Crystal & Symmetry & System & Theory & Remark & Result & measured \\
\hline
rhombohedral B2O6ScY & R-3 & - & r²SCAN (on a learned potential's structures, which DFT didn't relax again where its forces were small, with any size correction from that potential's own relaxations) & - & migration barrier for interstitial H in all three directions 1.019 eV & - \\
orthorhombic GaIr3O8 & Immm & - & DFT (r2SCAN) & - & density 10.24 g/cm³; energy above competing phases -14 meV/atom; cohesive energy 5.08 eV/atom; states at Fermi level 0.35 per eV per atom & - \\
cubic Rh7Zn & Fm-3m & - & DFT (r2SCAN) & - & density 11.94 g/cm³; energy above competing phases 15 meV/atom; cohesive energy 5.04 eV/atom; states at Fermi level 1.02 per eV per atom & - \\
tetragonal CaCu2Si2 & I4/mmm & - & DFT (r2SCAN) & - & volume 16 Å³ per atom & volume 16.32 Å³/atom (diffraction) \\
tetragonal Ca4N2S & I41/amd & (211) face & r²SCAN+rVV10 & - & surface energy 1.0 J/m² & - \\
tetragonal AgIn2Sc & P4/mmm & - & DFT (PBEsol) & - & density 7.80 g/cm³; energy above competing phases 30 meV/atom; states at Fermi level 0.59 per eV per atom & - \\
hexagonal CuFe3Hf2 & P63/mmc & - & DFT (r2SCAN) & - & shear modulus 72 GPa; Young's modulus 186 GPa & - \\
orthorhombic strontium thioaluminate & Fddd & - & DD-RSH-CAM with spin-orbit coupling & - & calculated band gap 5.7 eV & - \\
orthorhombic CaF6Sr2 & Immm & - & DFT (r2SCAN) & - & bulk modulus 79 GPa & - \\
rhombohedral N8Sc3Zr5 & R-3m & S_i & DFT (r2SCAN) & - & change of the cell's net moment with one S atom added 0.00 μB & - \\
Ba3SrTi4O12 & I4mm & V on Ti's site & r²SCAN, against HSE06's band edges & - & defect's donor level, below the conduction-band bottom 1.04 eV; defect's acceptor level, above the valence-band top 2.56 eV; defect's deepest level, from the nearer band edge 1.04 eV & - \\
tetragonal ordered MgGa1.875Al0.125SiAs4 & I-4 & - & r²SCANh & - & calculated band gap 1.7 eV & - \\
trigonal ordered Mg0.5Zn0.5Se0.5S0.5 & P3m1 & - & r²SCAN+rVV10 & - & volume 23 Å³ per atom & - \\
tetragonal lanthanum oxytelluride & I4/mmm & - & hybrid DFT (HSE06) & - & calculated least direct gap 3.08 eV & - \\
U2ScNi9 & R3m & no spin & DFT (r2SCAN) & - & volume 13 Å³ per atom & - \\
tetragonal rutile tin dioxide & - & (110) face & DFT (r2SCAN) & - & ionization potential 7.7 eV & SnO2 (rutile, P42/mnm): ionisation energy 8.5 eV \\
monoclinic Ba2LiNa6 & C2/m & - & r²SCAN+rVV10 & - & volume 42 Å³ per atom & - \\
trigonal Li3Pt2Y & P-3m1 & (0001) face & DFT (r2SCAN) & - & surface energy 0.7 J/m² & - \\
tetragonal AgBS2 & I-42d & - & G0W0 with spin-orbit coupling & - & calculated band gap 3.2 eV & - \\
CuAu-type BiLi & - & (201) face & DFT (r2SCAN) & - & work function 3.7 eV & - \\
orthorhombic Cr3SiTa2 & Cmcm & (130) face, spin polarisation off & DFT (r2SCAN) & - & work function 4.2 eV & - \\
cubic LiP15Tb16 & Im-3m & - & DFT (PBEsol) & - & shear modulus 57 GPa; Young's modulus 141 GPa & - \\
orthorhombic Co2Ge2Ni & Pmma & - & DFT (r2SCAN) & - & density 8.71 g/cm³; energy above competing phases 29 meV/atom; cohesive energy 4.49 eV/atom; states at Fermi level 0.46 per eV per atom & - \\
monoclinic CdCu2SSnTe3 & Cm & - & r²SCAN+rVV10 & - & density 5.88 g/cm³; energy above competing phases 32 meV/atom; cohesive energy 3.25 eV/atom & - \\
TiW7 & Im-3m & (110) surface & RPBE & - & adsorption energy of H by RPBE -0.81 eV; adsorption energy of OH by RPBE -1.274 eV; adsorption energy of H less that of OH by RPBE 0.47 eV & - \\
monoclinic NbO8V3 & P2/m & - & r²SCAN+U & - & energy of formation -2.6 eV per atom & - \\
NaFe(SO4)F & C2/c & - & r²SCAN+U & - & largest atomic moment 3.40 μB; magnetisation 0.00 T; lead of parallel spins over the best other order -18 meV per magnetic atom & - \\
orthorhombic AsNbNi & Pnma & - & DFT (r2SCAN) & - & bulk modulus 201 GPa & - \\
tetragonal Cd2CuGaSe4 & I-42m & - & hybrid DFT (HSE06) & - & complexity factor of the holes in HSE06 1.5; hole mass in HSE06, in the lightest direction 0.87 mₑ; hole mass in HSE06, in the heaviest direction 0.98 mₑ; least vertical distance from the holes' band to the next, near its edge, in HSE06 0.01 eV; assured complexity factor of the holes in HSE06 1.5; assured density-of-states mass of the holes in HSE06 1.23 mₑ & - \\
Pd7Se4 & P21212 & (001) surface & DFT (r2SCAN) & - & surface energy 0.8 J/m² & - \\
monoclinic Er2FeSi2 & C2/m & - & DFT (r2SCAN) & 4f moments left out & net moment 0.0 μB per atom & - \\
chalcopyrite As2BeSi & - & - & DFT (r2SCAN) & - & energy of formation -0.3 eV per atom & - \\